Computed values

## Ba2CrTaO6 [P63/mmc]
r²SCAN results
density: 7.45 g/cc
decomposition energy (negative if stable): -71 meV per atom
cohesive energy per atom: 6.38 eV atom⁻¹

## Mg2HgF6 [P42/mnm]
r²SCAN results
K_0: 95 GPa

## rhombohedral dysprosium cobalt boride DyCo12B6 [#166]
r2SCAN+DMFT at 600 K with a fixed double counting results
remark: with mostly assumed scattering
electronic thermal conductivity κ_e in the paramagnetic state at 600 K from DMFT: 20.9 W/m·K

## Ba3CaO4 [R-3c], (0001) surface
r²SCAN results
ionization potential: 2.73 eV

## Na4UO5 [I4/m]
r2SCAN+rVV10 results
atomic volume: 12.7 A^3/atom

## triclinic SbTeSe3 [#2], (213)-oriented surface
r2SCAN+rVV10 results
remark: perhaps lowered by a distortion
γ_surf: 0.28 J/m^2

## Sr4Zn3Si5 [P-6m2]
r²SCAN results
lowest principal value of ρ_e-ph at room temperature from r2SCAN with any correction for spin-orbit interaction: 44.68 micro-ohm cm

## defect chalcopyrite HgGa2Te4, temperature: 300, mass of: Hg, mass: 65.4
Boltzmann equation in r2SCAN, with Hg's mass set to 65.4 results
relative coherence contribution to the lattice thermal conductivity at room temperature (BTE, r2SCAN, one element's mass changed): 2.00 %
four-phonon contribution to the total scattering rate of heat-carrying phonons at room temperature with one element's mass modified (BTE, r2SCAN): 13.0 %
phonon MFP at 50% κ_L accumulation at room temperature from the r2SCAN BTE with the atomic mass of one element modified: 79.7 nm
lattice thermal conductivity along the a axis at room temperature from the Boltzmann transport equation in r2SCAN with the atomic mass of one element changed: 2.81 W/m·K
κ_l,b (300 K, BTE, r2SCAN, mass substitution on one element): 2.81 W/m·K
lattice thermal conductivity along the c axis at room temperature (BTE, r2SCAN, one element's mass modified): 3.35 W/m·K

## fcc Pb
r²SCAN results
atomic volume: 31.2 A^3/atom
measured: volume = 30.32 Å³/atom (diffraction)

## cubic Zn2Ge3O8 [#212]
Meep, on r2SCAN with the gap of HSE06 results
wire grid polarizer contrast ratio at 193 nm: 6.5 dB
WGP transmittance at 193 nm: 66 %

## Heusler Fe2VAl, temperature: 300
PBEsol results
proportion of heat-carrying phonon scattering caused by 4-phonon interactions at room temperature (Peierls-Boltzmann equation, DFT-PBEsol): 6.2 %
mean free path at which the normalised cumulative κ_ph reaches 0.5 at room temperature in PBEsol BTE calculations: 56.9 nm

## orthorhombic SrTh3Bi4 intermetallic [#65]
r2SCAN+rVV10 results
shear modulus G: 33 GPa
modulus of elasticity: 83 GPa